LAK gives hexagonal TaC (P-62m) a mean atomic volume of 12.4 Å³ per atom. Measurements on TaC (Fm-3m) find a volume of 11.04 Å³/atom (diffraction). MACE-MPA-0 (machine-learned potential) predicts that trigonal ordered TiMo0.5W0.5C (P3m1) (superlattice, 1/1 stacking) has a single-crystal elastic constant C44 of 46.66 GPa. PBE+D3(BJ) predicts that ZrSnSe2S2 (Pm) (3 + 3 superlattice) has a calculated density of 5.018 g/cm^3, a mean nearest-neighbour distance of 2.612 Å, a lattice parameter a of 6.569 Å, a b-axis length of 3.689 Å, a lattice constant c of 17.70 Å and a lattice angle β of the conventional cell of 91.55 deg. MACE-MPA-0 (machine-learned potential) gives cubic Co4WTi (F-43m) a K0 of 209 GPa.